[r2SCAN meta-GGA] trigonal Ir1 Os1 P2 Ru1 in P3m1: average volume per atom = 14.0 Å3/atom
[our DFT code (LDA, rigid bands)] H-terminated Ge₁Si₂ with Br on the opposite face at +2% strain and 2.5×10¹³ electrons/cm²: energy-gap Stark shift = 7 meV, V_gate = 2.37 V, capacitance-equivalent thickness (CET) = 1.68 nm
[r²SCAN+rVV10] orthorhombic Ba2 N2 Zn1 in Ibam: mass density = 6.51 g/cm^3, cohesive energy of the solid = 3.60 eV/atom
[r2SCAN meta-GGA] L10 PdHg: mass density = 14.57 g/cm^3, energy above the lowest-energy combination of other phases = -24 meV per atom, cohesive energy of the solid = 2.51 eV/atom, electronic DOS g(EF) = 0.25 per eV per atom [measured: density = 14.88 g/cm³ (potarite, measured on natural mineral)]
[r2SCAN meta-GGA] tetragonal As1 Gd1 Ti1 in I4/mmm: heat of formation = -1.09 eV/atom
[an estimate of Eu²⁺'s light (r²SCAN+U ΔSCF and a learned potential's force constants)] monoclinic N1 O4 P1 Sr3 in Cc: predicted Stokes shift ΔS for Eu²⁺ = 0.28 eV, predicted full width at half maximum of Eu²⁺ emission at 300 K = 217 meV
[r2SCAN meta-GGA] Th2Sb2N in P-3m1: mass density = 8.79 g/cm^3, cohesive energy of the solid = 5.09 eV/atom, electronic DOS g(EF) = 0.473 per eV per atom
[r²SCAN+rVV10] hexagonal B1 Mg3 N3 in P6₃/mmc: average volume per atom = 12.3 Å3/atom [measured: volume = 12.46 Å³/atom (diffraction)]
[r2SCAN meta-GGA] rhombohedral Cu1 Sr1 in R3̄m: average volume per atom = 31.2 Å3/atom
[RPBE] MoNiB in Cmcm, (010) surface: carbon adsorption energy calculated with the RPBE functional = 1.63 eV, oxygen adsorption energy calculated with the RPBE functional = -0.30 eV, DFT-RPBE ΔΔE_ads(C − O) = 1.93 eV
[VASP (PBEsol)] MoTe2, doped with 10^15.8 cm⁻³ Sb, grown at 800 °C with anion share 0.4 (remark: in holes, at the solubility limit): log10 of the doping limit in cm⁻³ = 18.73
[GGA-PBEsol] antiperovskite Ni₃ZnC: heat of formation = -0.09 eV/atom
[r2SCAN meta-GGA] Mn₃RhN antiperovskite: site magnetic moment (max.) = 3.17 μB, Js = 0.00 T, abs(P(EF)) = 0.0 %, lowest energy among non-FM spin configurations, referenced to FM = -193 meV per magnetic atom
[r2SCAN meta-GGA] trigonal C5 Hf6 Hg4 in P3̄m1: average volume per atom = 15.9 Å3/atom
[r2SCAN meta-GGA] rhombohedral LaOF: magnetization M = 0.00 μ_B/atom
[GGA-PBE] cubic Laves phase ThMg₂, (111)-oriented surface: γ_surf = 0.98 J/m^2
[RPBE] tetragonal Co2 Ge1 La1 Si1 in I4mm, (001)-oriented surface: DFT-RPBE N₂ dissociation barrier starting from the gas-phase molecule = 0.61 eV, RPBE energy barrier for N₂ dissociation from the molecularly adsorbed state = 1.03 eV, ETS for N₂ dissociation in RPBE = 0.61 eV, DFT-RPBE adsorption energy Ead of molecularly adsorbed N₂ = -0.42 eV, RPBE dissociative adsorption energy of N₂ (adjacent fragments) = -2.38 eV
[r2SCAN meta-GGA] cubic As1 Li2 Pt1 in F4̄3m: mass density = 8.62 g/cm^3, energy above the lowest-energy combination of other phases = 55 meV per atom, cohesive energy of the solid = 3.63 eV/atom, electronic DOS g(EF) = 0.33 per eV per atom
[r2SCAN meta-GGA] monoclinic S2 Tm1 in P2₁/c (remark: 4f moments left out): magnetization M = 0.00 μ_B/atom
[r2SCAN meta-GGA] hexagonal As11 Sc2 Ti8 in P6̄m2: mass density = 5.59 g/cm^3, energy above the lowest-energy combination of other phases = 47 meV per atom, cohesive energy of the solid = 4.73 eV/atom, electronic DOS g(EF) = 0.48 per eV per atom
[HSE06 hybrid DFT] BaAg2S2 in P-3m1: calculated smallest direct band-gap energy Eg,dir = 2.00 eV
[GGA-PBE] C15 NaPt2 in Fd-3m: average volume per atom = 18.1 Å3/atom [measured: volume = 17.45 Å³/atom (diffraction)]
[PBE barriers and bonds in kinetic Monte Carlo] Au deposited at 330 K and 0.3 ML/s on Pd(100) under −2% strain: log₁₀(N_isl/cm⁻²) = 12.62, uncoated seed fraction at a nominal thickness of 1 ML = 4.87 %
[GGA-PBE] tetragonal Ge1 V1 Zr1 in P4/nmm, (001)-oriented surface: vacuum work function = 2.92 eV